DFT results

Crystal & Symmetry & System & Theory & Remark & Result & experiment \\
\hline
HgIn4Sb4Se & R3m & on the lattice of HgIn4As4Se & HISS & - & computed band gap 0.6 eV & - \\
Li2MgSSe3Si & P1 & - & DFT-r2SCAN & without LO-TO splitting & highest Γ-point phonon frequency 485 cm-1 & - \\
SnGeTe2 & Pm & - & RPA@r²SCAN & doubtful: it includes the strain energy of another functional's geometry & energy relative to the composition-weighted average of GeTe and SnTe in their R3m forms 18.50 meV atom⁻¹ & - \\
MgO & P4_2/mnm & - & SCAN+rVV10 & - & formation energy -3.0 eV per atom & MgO (rock salt, Fm-3m): formation enthalpy = -143.9 kcal/mol \\
Sr2ScNbO6 & C2/m & +3.6% shear strain between [001] and [010] & MACE-MPA-0 (machine-learned potential) & - & strain-induced change in total energy 3.133 meV atom⁻¹; τ 2.095 GPa & - \\
InPbSb & P3m1 & - & DFT-HSE06 & - & V/N 31 A^3/atom & - \\
CdPb2SnTe4 & R-3m & - & DFT-r2SCAN & - & V/N 32 A^3/atom & - \\
V3MoO6 & R3 & - & DFT-r2SCAN & doubtful; without LO-TO splitting & highest Γ-point phonon frequency 607 cm-1 & - \\
Cs2SrMnBr6 & Fm-3m & - & HSEsol & - & net spin moment 0.5 Bohr magnetons per atom & - \\
As4Co4S3Se & R3 & - & PET-OMat-S (machine-learned potential) & - & elastic modulus C44 105.1 GPa; max. Γ phonon freq. (computed cell) 364.3 cm-1; isotropic Poisson ratio (VRH) 0.215; polycrystalline longitudinal elastic wave velocity v_l 6.191 km s⁻¹; polycrystalline transverse sound velocity 3.730 km s⁻¹; elastic Debye temperature θ_D 499.4 K & - \\
TiVZn4 & F-43m & - & MACE-MPA-0 (machine-learned potential) & not the ground state & V/N 15 A^3/atom & - \\
Bi4Mg3ZnZr4 & I4mm & - & rev-vdW-DF2 & - & computed band gap 0.0 eV & - \\
antifluorite Li2O & - & [001] axis strained uniaxially by -1% & DFT-PBEsol & without LO-TO splitting & highest Γ-point phonon frequency 553 cm-1 & unstrained Li2O (antifluorite, Fm-3m): highest zone-centre phonon = 520 cm⁻¹ (powder, Raman spectroscopy) \\
MoSi2-type AlAu2 & - & - & r²SCAN+rVV10 & - & electronic density of states near the Fermi level (within about 0.2 eV) 0.222 states/eV per atom; mean magnitude of the group velocity on the Fermi surface 12.29 10⁵ m/s & - \\
HfSSe3Sn & Cm & - & r²SCAN+D3(BJ) & - & V/N 25 A^3/atom & - \\
B2BaRh3 & P6/mmm & - & DFT-PBEsol & - & bulk modulus K 195 GPa & - \\